Simulation summary

We ran hybrid DFT (HSE06) on CaO4Ru (I41/a) (biaxially strained by +1% in the (001) plane) and found that its average volume per atom is 13 A^3/atom.
When BrNZr (P4/nmm) is calculated with rVV10+U, the average volume per atom is 20 A^3/atom. Experimentally, BrNZr (Pmmn) has a volume of 21.37 Å³/atom (diffraction).
We ran DFT (PBEsol) on In2N5Sc2Y (I4/mmm) and found that its formation energy per atom is -1.1 eV atom⁻¹.
We ran DFT (r2SCAN) on RuCu3Al4 (Cmmm) and found that its cell length a is 5.800 Å, its unit-cell edge length b is 11.86 Å, its c is 3.018 Å, its crystal density is 6.391 g cm⁻³ and its nearest-neighbor distance averaged over all atoms is 2.558 Å.